Calculations on LaLu5Ru4Ni2 [I4/mmm] with BEEF-vdW yield a DOS near E_F (about ±0.4 eV) of 0.533 states/eV per atom.
With PBEsol, we obtain for I6Rb2Se [Fm-3m] a bulk elastic modulus of 14 GPa.
Calculations on As2Pt4Sb2Zr3 [I-42m] with HSE06 yield a computed E_g (direct) of 1.554 eV.
Calculations on NiAs-type magnesium telluride [P6_3/mmc] (uniaxially strained by -0.5% along [1-100]) with LDA yield a computed E_g (direct) of 1.997 eV. When unstrained MgTe (F-43m) is measured, the band gap is 3.67 eV (2 K).
Calculations on Cu6Ir [Fmmm] with PBEsol (remark: without LO-TO splitting) yield a highest optical phonon frequency at Γ of 261 cm^-1.
With MACE-MPA-0 (machine-learned potential), we obtain for pyrochlore Lu2V2O7 [Fd-3m] an average volume per atom of 11.3 Å^3/atom.
Calculations on Ir2RuZr [P4/mmm] with HSE06 yield a computed electronic band gap of 0.00 eV.
Calculations on Co3Pt4Cu5 [P3m1] (+1.5% uniaxial strain along [11-20]) with PET-OMat-S (machine-learned potential) yield an E_strained − E_unstrained of 1.964 meV/atom and a uniaxial stress (+ tensile, − compressive) of 3.090 GPa.
With rev-vdW-DF2, we obtain for BNH5Br [Cmc21] a computed electronic band gap of 5.06 eV.
Calculations on Fe2Pd7Pt3 [C2/m] ([010], [100] shear strain component = +5.4%) with r2SCAN yield a computed electronic band gap of 0.00 eV.
Calculations on ordered PbS0.25Se0.5Te0.25 [I-42m] with rSCAN (remark: doubtful: it includes the strain energy of another functional's geometry) yield a formation energy from the elements of -0.39 eV/atom.
With r2SCAN0, we obtain for Cl7FeTe [P1] a max. atomic spin moment m_s of 4.081 μB.
With PBEsol, we obtain for Bi3Hg4K [P4/mmm] (-4.5% biaxial strain parallel to (001)) (remark: doubtful) a DOS near E_F (about ±0.2 eV) of 0.526 states/eV per atom.
Calculations on CdClI [P2_1/m] (uniaxially strained by +2.4% along [001]) with LDA (remark: doubtful: it relaxed to a cell whose proportions differ from the given one's by over 8%) yield an E_strained − E_unstrained of 2.178 meV/atom and a uniaxial stress (+ tensile, − compressive) of 1.073 GPa.
Calculations on GaMg4Pt2Sn [P-6m2] (uniaxially strained by +1% along [1-100], zero transverse strain) with HSE06 yield a computed electronic band gap of 0.00 eV.
Calculations on ordered LaLiSi0.25Ge0.75 [C2] with PBEsol (remark: without LO-TO splitting) yield a highest optical phonon frequency at Γ of 491 cm^-1.
With HSE06+D3, we obtain for HfS2 [P63/mmc] an average volume per atom of 22.6 Å^3/atom.
With LDA, we obtain for NbO5Ta [Pm] (+2.4% (001) biaxial strain, out-of-plane dimension fixed) (remark: doubtful) a m_h* (harmonic average over directions) of 2.104 m₀.
With r2SCAN+D3(BJ), we obtain for HfZr2PtS8 [P2/m] an electron band mass of 0.81 m₀.
Calculations on KO6SnTa2 [Fm-3m] with MACE-MPA-0 (machine-learned potential) yield a longitudinal sound speed in the polycrystalline material of 6.008 km s⁻¹, a shear sound speed (polycrystalline) of 3.214 km s⁻¹ and a θ_D^el of 451.8 K.
With r2SCAN, we obtain for MoNi9As2 [P4/mmm] (+2.4% biaxial strain in the (110) plane) a strain perpendicular to the (110) plane of -1.956 %.
Calculations on ordered W0.25Mo0.75S1.5Se0.5 [Imm2] (external pressure of 0.5 GPa) with optB88-vdW yield a m_h* (harmonic average over directions) of 0.768 m₀.
With r2SCAN+rVV10, we obtain for Pt2Se3Te3Ti [P3m1] a computed electronic band gap of 0.00 eV.
Calculations on AgCsSe2Zn [Cmme] (same cell size and shape as CsAuZnSe2) with GW (G₀W₀@r2SCAN) yield a computed electronic band gap of 3.15 eV.